First-principles data

Crystal; Space group; System; measured; Method; Remark; Result
gallium monosulfide; R-3m, no. 166; Zn_{S}, 1/14 substitution; -; r2SCAN+rVV10; -; substitution energy 4.45 eV
NiCu2Al4; I4/mmm; neutral Cu vacancy, 28-atom cell, from the pure elements; -; AM05; doubtful: it includes the strain energy of another functional's geometry; formation energy 0.55 eV
RbZn2BO3Br2; R32, no. 155; Ga_{Zn}, 1/8 substitution; -; DFT-PBEsol; -; substitution energy 1.37 eV
Ba4CuAgO8 (barium copper silver oxide); Cmmm, no. 65; -; -; OFR2; -; density of states within about 0.4 eV of the Fermi level 0.597 states/eV per atom
RuIrO4; I41md; -; -; DFT (LDA); -; formation energy -1.34 eV/atom
In2Ga2S3Se3(100) slab; C2, no. 5; 14.3 Å thick film; -; DFT-PBEsol; -; surface energy 0.34 J/m2
Co-Ni compound CoNi4; I4/m, no. 87; -; -; DFT (LDA); -; "density of states within about 0.2 eV of the Fermi level 1.353 states/eV per atom; spin polarisation near the Fermi level -73.90 %; largest spin moment on one atom 1.625 μB"
β-bismuth fluoride(100) slab; -; 13.0 Å thick film; -; DFT-HSE06; -; theoretical band gap 5.81 eV
Sn5HgSe6 (tin mercury selenide); C2/m, no. 12; V_{Se} (q = 0) (site 1 of 2), 36 atoms per supercell; -; DFT-HSE06; -; density of states within about 0.4 eV of the Fermi level 0.113 states/eV per atom
RhCo3Ni2; P3m1; (11-20) surface, 5.1 Å film; -; vdW-DF-C09; -; net magnetic moment 1.24 μB/atom
hexagonal mercury oxide; -; -; HgO (Pnma): band gap = 2.2 eV (at an unstated temperature); LAK; -; "theoretical widest gap near the Fermi level 1.830 eV; theoretical gap between filled and empty levels 1.830 eV"
cadmium metagermanate(001) slab; C2/c, no. 15; 7.9 Å thick film; -; mBEEF; doubtful: it includes the strain energy of another functional's geometry; surface energy 1.04 J/m2
C2Sn5Pb; Pmm2; -; -; rev-vdW-DF2; doubtful: it includes the strain energy of another functional's geometry; energy of mixing from CPb3 and CSn3 in the Pmmn structure 27.12 meV/atom
nickel aluminum oxide; Fd-3m, no. 227; Ti_{Al}, 1/8 substitution; -; DFT-HSE06; doubtful; "net spin moment of the cell 7 μB; largest spin moment on one atom 1.757 μB"
ScNi2Ge2 (scandium nickel germanide); I4/mmm, no. 139; (100) surface, 3.9 Å thick film; -; DFT-HSE06; -; density of states within about 0.2 eV of the Fermi level 0.366 states/eV per atom
Ti-Ta-W compound TiTa5W6; Immm, no. 71; -; -; EAM (force field); -; lowest optical phonon at the zone centre (negative if imaginary) 81.66 cm⁻¹
Cd4Hg3S5Se2; Cm, no. 8; -; -; DFT-r2SCAN; -; "lattice constant a 7.315 Å; lattice constant b 4.224 Å; lattice constant c 24.24 Å"
zinc metasilicate; Ibam, no. 72; Co_{Zn}, 1/8 substitution; -; PBEsol+DMFT; -; "largest lasting moment of a d shell in the paramagnet 2.876 μB; largest instantaneous moment of a d shell 2.898 μB"
Pt-Ni-Cu compound Pt4NiCu11; Fmmm, no. 69; V_{Cu} (q = 0) (site 3 of 5), 32-atom simulation cell, with respect to the elemental phases; -; BEEF-vdW; doubtful: it includes the strain energy of another functional's geometry; formation energy 0.90 eV
MgMoPd6; P4/mmm; neutral Mo-on-Pd antisite (next to 2 Mg, 2 Mo and 8 Pd), 32-atom cell; -; HISS; -; density of states within about 0.4 eV of the Fermi level 0.316 states/eV per atom
La3Ni3Ge2 (lanthanum nickel germanide); Cmcm, no. 63; (110) surface, 7.8 Å thick film; -; r2SCAN+rVV10; -; density of states within about 0.2 eV of the Fermi level 0.678 states/eV per atom
Ga8TeSe6S; P3m1, no. 156; V_{Ga} (q = 0) (site 2 of 8), 48 atoms per supercell; -; r2SCAN+D3(BJ); -; "mean outward shift of the defect site's first shell of neighbours -0.271 Å; largest shift of a host atom 1.259 Å"
PbAtI; Cm, no. 8; -; -; rVV10; -; theoretical band gap 1.62 eV
silicon(IV) sulfide; -; two-dimensional structure; -; DFT-HSE06; -; electron affinity 4.73 eV